[r2SCAN] Zn7Ta (Fm-3m): density of states within about 0.2 eV of the Fermi energy = 0.252 states/eV per atom
[r2SCAN+rVV10] TiCsS2 (R3m) (remark: doubtful): density of states within about 0.2 eV of the Fermi energy = 0.333 states/eV per atom, mean carrier speed at the Fermi energy = 2.047 10⁵ m/s
[r2SCAN+SOC] Pt3Fe (I4/mmm), under biaxial strain of -1.5% in the (001) plane: density of states within about 0.2 eV of the Fermi energy = 0.793 states/eV per atom, highest spin moment of any atom = 3.373 Bohr magnetons, maximum magnitude of the site-projected orbital moment = 0.083 Bohr magnetons; vs measured: unstrained Pt3Fe (Cu3Au type, Pm-3m): ordered moment 3.3 μB (for Fe, atomically ordered, neutron diffraction)
[WC] barium silicide (P6/mmm): density of states within about 0.2 eV of the Fermi energy = 0.605 states/eV per atom, mean carrier speed at the Fermi energy = 5.591 10⁵ m/s
[AM05] TiZrCN (R3m): density of states within about 0.2 eV of the Fermi energy = 0.310 states/eV per atom, mean carrier speed at the Fermi energy = 6.452 10⁵ m/s
[LDA] Ni3ZnS4 (P-43m): density of states within about 0.2 eV of the Fermi energy = 0.819 states/eV per atom
[HISS] LaNiO2 (P4/mmm): density of states within about 0.2 eV of the Fermi energy = 0.040 states/eV per atom, spin polarization near the Fermi level = 73.18 %, highest spin moment of any atom = 0.999 Bohr magnetons
[HSE06] Ag2Co2Ca3SrN2 (Fmmm) (remark: doubtful): density of states within about 0.2 eV of the Fermi energy = 0.413 states/eV per atom
[r2SCAN] NbTi2PbO6 (Fm-3m), pressure: 8 GPa (remark: doubtful: a missing or small moment may come from starting with too little spin, or none): density of states within about 0.2 eV of the Fermi energy = 0.625 states/eV per atom, highest spin moment of any atom = 0.000 Bohr magnetons
[LDA] TaHf2Ge2 (P4/mbm): density of states within about 0.2 eV of the Fermi energy = 0.402 states/eV per atom
[optB86b-vdW] Ir3P2 (P-4m2): density of states within about 0.2 eV of the Fermi energy = 0.639 states/eV per atom
[AM05] In3Pt7 (C2/m), +1.6% axial strain in the [010] direction: density of states within about 0.2 eV of the Fermi energy = 0.558 states/eV per atom
[AM05] Au6Pd2Ru (Immm) (remark: doubtful): density of states within about 0.2 eV of the Fermi energy = 0.879 states/eV per atom, highest spin moment of any atom = 1.642 Bohr magnetons
[TM] PtCo4Nb (F-43m): density of states within about 0.2 eV of the Fermi energy = 1.444 states/eV per atom, spin polarization near the Fermi level = -69.13 %, highest spin moment of any atom = 1.465 Bohr magnetons
[AM05] Pd2NiLa3Mg3 (P-62m): density of states within about 0.2 eV of the Fermi energy = 0.770 states/eV per atom
[HSE06] MnCrMo2 (Fm-3m): density of states within about 0.2 eV of the Fermi energy = 0.576 states/eV per atom, mean carrier speed at the Fermi energy = 4.218 10⁵ m/s, G_Hill = 137.1 GPa, Young's modulus (Voigt–Reuss–Hill average) = 354.6 GPa, c11 = 482.0 GPa, c12 = 187.4 GPa
[LDA] Rh4Co5Ni (P-6m2): density of states within about 0.2 eV of the Fermi energy = 1.864 states/eV per atom, spin polarization near the Fermi level = -2.81 %, highest spin moment of any atom = 1.720 Bohr magnetons
[v2-sregTM] TlRh7 (Fm-3m): density of states within about 0.2 eV of the Fermi energy = 1.123 states/eV per atom
[LDA] Sn2CoMg (Cmcm): density of states within about 0.2 eV of the Fermi energy = 0.399 states/eV per atom
[OFR2] Al4CoIr5 (P4/mmm): density of states within about 0.2 eV of the Fermi energy = 0.394 states/eV per atom, spin polarization near the Fermi level = -45.81 %, highest spin moment of any atom = 2.020 Bohr magnetons
[LDA] PdNiSb4 (P4/mmm): density of states within about 0.2 eV of the Fermi energy = 0.337 states/eV per atom
[HSE06] Ni5Zn (Cmmm), +3% axial strain in the [100] direction: density of states within about 0.2 eV of the Fermi energy = 0.342 states/eV per atom, spin polarization near the Fermi level = -40.56 %, highest spin moment of any atom = 0.795 Bohr magnetons
[WC] diiron nitride (P-31m): density of states within about 0.2 eV of the Fermi energy = 1.050 states/eV per atom, spin polarization near the Fermi level = -50.90 %, highest spin moment of any atom = 1.343 Bohr magnetons; vs measured: Fe2N (Pbcn): ordered moment 0.06 μB (for Fe, average moment per Fe)
[OFR2] Ta2PtTe6 (C2/m): density of states within about 0.2 eV of the Fermi energy = 0.469 states/eV per atom
[LDA] ZrNb3Mo3Al (R3) (remark: doubtful: the average over energy may be far from the value at the Fermi level itself, and can even change the other way): density of states within about 0.2 eV of the Fermi energy = 0.692 states/eV per atom
[r2SCAN] PdPt2Ta (Pmmn): density of states within about 0.2 eV of the Fermi energy = 0.404 states/eV per atom
[PBEsol] NiNb2Ta3 (Cmmm): density of states within about 0.2 eV of the Fermi energy = 0.915 states/eV per atom
[LDA] Ir5Ag (P4/mmm), on the lattice of Ir5Cu: density of states within about 0.2 eV of the Fermi energy = 0.816 states/eV per atom
[HSEsol] MnFe2PdNi2 (P4mm) (remark: doubtful: it relaxed to a cell whose proportions differ from the given one's by over 8%): density of states within about 0.2 eV of the Fermi energy = 0.334 states/eV per atom, spin polarization near the Fermi level = -36.57 %, highest spin moment of any atom = 4.223 Bohr magnetons
[vdW-DF3-opt1] Cu3AsS2Se2 (Fmm2), under biaxial strain of +1.6% in the (100) plane: density of states within about 0.2 eV of the Fermi energy = 0.272 states/eV per atom
[HSE06] Tl3Co2Mn (P4/mmm): density of states within about 0.2 eV of the Fermi energy = 0.319 states/eV per atom, spin polarization near the Fermi level = 4.00 %, highest spin moment of any atom = 4.682 Bohr magnetons
[PBEsol+SOC] CoMn2Ge (P4/mmm), ε_biax = +3% in the (001) plane, all other strains zero: density of states within about 0.2 eV of the Fermi energy = 0.894 states/eV per atom, highest spin moment of any atom = 2.333 Bohr magnetons, maximum magnitude of the site-projected orbital moment = 0.063 Bohr magnetons